DFT-HSE06 predicts that Ga2SeTe2 in Imm2 (+1.5% uniaxial strain along [100]) has a calculated minimum direct energy gap of 1.921 eV, an energy relative to the unstrained structure of 1.245 meV/atom and a uniaxial stress (tension positive) of 0.962 GPa. As measured, unstrained Ga2SeTe2 (defect zincblende, vacancies without long-range order, F-43m) has a band gap of 1.27 eV (optical transmission and reflectance).
DFT-HSE06 gives MgTaPt<sub>6</sub> in P4/mmm a density of states N(E) averaged over approximately E<sub>F</sub> ± 0.2 eV of 0.359 states/eV per atom, a Voigt–Reuss–Hill shear modulus of 101.7 GPa, a VRH Young's modulus of 267.0 GPa, a C<sub>11</sub> of 329.3 GPa, a C<sub>12</sub> of 181.6 GPa and a C<sub>13</sub> of 201.1 GPa.
DFT-PBEsol predicts that ErOH in F-43m (remark: doubtful: the cell is unstable against strain in DFT) has a C<sub>11</sub> of 147.6 GPa, a C<sub>12</sub> of 63.78 GPa and a C<sub>44</sub> of -226.6 GPa.
DFT-PBEsol gives InAu<sub>2</sub>Sb in P-1 a calculated energy gap of 0.0 eV.
DFT-HSE06 predicts that Pb<sub>2</sub>MgSi<sub>2</sub>O<sub>7</sub> in P-42<sub>1</sub>m has a calculated minimum direct energy gap of 4.078 eV and a hole conductivity effective mass (directional harmonic mean) of 2.435 m0.
SevenNet-l3i5 (machine-learned potential) gives Fe2Au3Ge in P63/mmc (remark: doubtful: it relaxed to a cell whose proportions differ from the given one's by over 8%) a volume per atom of 18 Å3/atom.
PBEsol+SOC predicts that Cu<sub>2</sub>In in C2/m has a density of states N(E) averaged over approximately E<sub>F</sub> ± 0.2 eV of 0.250 states/eV per atom.
DFT (LDA) gives HfPtSe2Te2 in P3m1 a calculated energy gap of 0.0 eV.
DFT-PBEsol gives HfWO5 in C2/m (Cm order with 71% unlike pairs) an enthalpy of formation of -2.7 eV atom⁻¹.
HSE06+D3(BJ) gives TaTiVHfS<sub>8</sub> in P2/m a magnetic moment per atom of 0.2 Bohr magnetons per atom.
vdW-DF2 gives RuSb in Pnma (+2.4% biaxial strain parallel to (010)) a volume per atom of 21 Å3/atom. When unstrained RuSb (Pnma) is measured, the volume is 18.15 Å³/atom (diffraction).
DFT (LDA) gives CO<sub>2</sub> in P4<sub>2</sub>/mnm an average electron effective mass of 1.16 m0.